Computed values

Q: What does r2SCAN+U give for CrTiSiO5 (C2)?
A: The volume is 11.3 Å³ per atom.

Task: estimate the DFT-PBE result for KCdSb (P4/nmm).
Answer: volume 33.0 Å³ per atom

Q: What does r2SCAN+rVV10 give for Cs5Pd2Pb8 (Cmmm)?
A: The volume is 41.2 Å³ per atom.

Task: estimate the r2SCAN+rVV10 result for cubic Cs<sub>3</sub>F<sub>6</sub>Ga (Fm-3m).
Answer: volume 20.2 Å³ per atom
In the lab, it shows a volume of 21.08 Å³/atom (diffraction).

Q: What does r2SCAN+rVV10 give for trigonal PdCl<sub>3</sub> (palladium trichloride) (P3<sub>1</sub>12)?
A: The volume is 22.1 Å³ per atom.

Q: What does DFT-PBE give for rhombohedral B<sub>7</sub>H<sub>3</sub>O<sub>9</sub> (R3)?
A: The volume is 27.0 Å³ per atom.

Q: What does r2SCAN+rVV10 give for AgGa2Cl8 (C2/m)?
A: The volume is 26.5 Å³ per atom.

Q: What does r2SCAN+rVV10 give for AuInTe2 (P-42m)?
A: The volume is 33.2 Å³ per atom.

Task: estimate the DFT-r2SCAN result for orthorhombic In<sub>2</sub>LiPt (Cmcm).
Answer: volume 20.3 Å³ per atom

Q: What does DFT-r2SCAN give for orthorhombic BO<sub>2</sub>SeY (Cmc2<sub>1</sub>)?
A: The volume is 19.4 Å³ per atom.

Task: estimate the r2SCAN+D3 result for triclinic F<sub>12</sub>LaSb<sub>3</sub> (P1).
Answer: volume 15.9 Å³ per atom

Task: estimate the r2SCAN+U result for tetragonal ClF<sub>2</sub>Mn (P4/mbm).
Answer: volume 17.2 Å³ per atom

Q: What does DFT-PBE give for tetragonal InNaTe<sub>2</sub> (I-42d)?
A: The volume is 39.7 Å³ per atom.
Experiment gives InNaTe2 (I4/mcm) a volume of 31.53 Å³/atom (diffraction).

Task: estimate the DFT-r2SCAN result for ZrPtSn (Pnma).
Answer: volume 20.1 Å³ per atom

Task: estimate the r2SCAN+U result for orthorhombic FeI<sub>2</sub> (iron(II) iodide) (Pnnm).
Answer: volume 32.3 Å³ per atom

Task: estimate the DFT-r2SCAN result for hexagonal Be<sub>3</sub>FeRu<sub>2</sub> (P6<sub>3</sub>/mmc).
Answer: volume 10.2 Å³ per atom

Q: What does r2SCAN+U give for LiMn3O4 (I-42m)?
A: The volume is 11.4 Å³ per atom.

Q: What does r2SCAN+rVV10 give for TaON (I41md)?
A: The volume is 13.0 Å³ per atom.
In experiments on TaON (P21/c), the volume is 10.66 Å³/atom (diffraction).

Task: estimate the DFT-PBE result for LaPd5 (P6/mmm).
Answer: volume 18.9 Å³ per atom
As measured, it has a volume of 17.97 Å³/atom (diffraction).

Q: What does r2SCAN+rVV10 give for triclinic Cl<sub>6</sub>CrSr<sub>2</sub> (P-1)?
A: The volume is 27.1 Å³ per atom.

Task: estimate the r2SCAN+rVV10 result for monoclinic ClP<sub>6</sub>Tl (Pc).
Answer: volume 23.6 Å³ per atom

Q: What does DFT-r2SCAN give for triclinic HgLi<sub>4</sub>O<sub>3</sub> (P-1)?
A: The volume is 10.4 Å³ per atom.

Task: estimate the DFT-PBE result for hexagonal B<sub>4</sub>Pb<sub>2</sub>Pu<sub>3</sub>Rh<sub>9</sub> (P6/mmm).
Answer: volume 15.8 Å³ per atom

Q: What does rev-vdW-DF2 give for orthorhombic Br<sub>5</sub>RbTl<sub>4</sub> (Immm)?
A: The volume is 37.4 Å³ per atom.

Task: estimate the DFT-r2SCAN result for monoclinic Ca<sub>3</sub>N<sub>6</sub>Sr (Cm).
Answer: volume 15.7 Å³ per atom

Task: estimate the DFT-r2SCAN result for Ta2VGe6 (C222).
Answer: volume 15.6 Å³ per atom

Q: What does r2SCAN+rVV10 give for triclinic C<sub>3</sub>I<sub>3</sub>O<sub>3</sub>Os (P-1)?
A: The volume is 24.2 Å³ per atom.

Q: What does DFT-r2SCAN give for orthorhombic CsSi (cesium monosilicide) (Cmcm)?
A: The volume is 38.3 Å³ per atom.
Experimentally, CsSi (P-43n) has a volume of 38.53 Å³/atom (293 K, diffraction).

Task: estimate the DFT-r2SCAN result for tetragonal CuHfPt<sub>2</sub> (I4/mmm).
Answer: volume 15.4 Å³ per atom

Q: What does r2SCAN+rVV10 give for cubic CaGeO3 perovskite (Pm-3m)?
A: The volume is 10.3 Å³ per atom.
In the lab, CaGeO3 (Pnma) shows a volume of 10.32 Å³/atom (diffraction).

Task: estimate the DFT-r2SCAN result for rhombohedral B<sub>12</sub>Cr<sub>2</sub>V<sub>3</sub> (R-3m).
Answer: volume 8.1 Å³ per atom

Q: What does DFT-r2SCAN give for orthorhombic Ba<sub>2</sub>O<sub>5</sub>Tl<sub>2</sub> (Ima2)?
A: The volume is 18.2 Å³ per atom.
When Ba2O5Tl2 (Pnma) is measured, the volume is 18.17 Å³/atom (diffraction).